Calculated properties

cubic spinel trimanganese tetroxide / SevenNet-0 (machine-learned potential) (remark: without LO-TO splitting) / highest zone-center phonon frequency: 472 cm⁻¹ [experiment: Mn3O4 (tetragonal spinel, I41/amd): highest zone-centre phonon = 660 cm⁻¹ (single crystal, 300 K, Raman scattering)]
MgSiN2 (R3m), +1.5% biaxial strain in the (0001) plane / DFT-PBE (remark: without LO-TO splitting) / highest zone-center phonon frequency: 1015 cm⁻¹ [experiment: unstrained MgSiN2 (wurtzite-derived orthorhombic, Pna21): highest zone-centre phonon = 1026 cm⁻¹ (powder, Raman)]
Co₂NiCu (R3m) / MACE-MPA-0 (machine-learned potential) (remark: without LO-TO splitting) / highest zone-center phonon frequency: 254 cm⁻¹
tantalum(IV) selenide (TaSe₂), two-dimensional (2D) nanosheet / PET-OMat-S (machine-learned potential) (remark: without LO-TO splitting) / highest zone-center phonon frequency: 255 cm⁻¹
wurtzite gallium(III) antimonide / PET-OMat-S+D3(BJ) (machine-learned potential) (remark: without LO-TO splitting) / highest zone-center phonon frequency: 221 cm⁻¹ [experiment: GaSb (zinc blende, F-43m): highest zone-centre phonon = 225.6 cm⁻¹ (Raman scattering)]
Fe2CoNi (P4/mmm) / DFT-PBEsol (remark: without LO-TO splitting) / highest zone-center phonon frequency: 261 cm⁻¹
rutile GeO2 (P42/mnm), -0.75% uniaxial strain along [001] / DFT-PBEsol (remark: without LO-TO splitting) / highest zone-center phonon frequency: 819 cm⁻¹ [experiment: unstrained GeO2 (rutile, P42/mnm): highest zone-centre phonon = 870 cm⁻¹ (single crystal, nonpolarized backscattering Raman)]
In₂PAs (P4̄m2) / PET-OMAD-S (machine-learned potential) (remark: without LO-TO splitting) / highest zone-center phonon frequency: 297 cm⁻¹
fluorite-type CoSi2 (Fm-3m), -3% uniaxial strain along [110] / GFN1-xTB (tight binding) (remark: without LO-TO splitting) / highest zone-center phonon frequency: 345 cm⁻¹
HgZn₂STe₂ (P3m1) / DFT-r2SCAN (remark: without LO-TO splitting) / highest zone-center phonon frequency: 302 cm⁻¹
SnPb₄Ge₅ (I4̄) / PET-OMAD-S (machine-learned potential) (remark: without LO-TO splitting) / highest zone-center phonon frequency: 203 cm⁻¹
ThSbSe (P4/nmm) / SevenNet-0 (machine-learned potential) (remark: without LO-TO splitting) / highest zone-center phonon frequency: 135 cm⁻¹
CuGaCl₂Br₂ (Cm) / DFT (LDA) (remark: without LO-TO splitting) / highest zone-center phonon frequency: 274 cm⁻¹
SbInSe₂Te, two-dimensional (2D) nanosheet, +0.5% in-plane biaxial strain / PBE+D3 (remark: without LO-TO splitting) / highest zone-center phonon frequency: 189 cm⁻¹
B2 AlPd / DFT-PBE (remark: without LO-TO splitting) / highest zone-center phonon frequency: 225 cm⁻¹
Nb₂Zr₃Al (R32) / PET-OMat-S (machine-learned potential) (remark: without LO-TO splitting) / highest zone-center phonon frequency: 295 cm⁻¹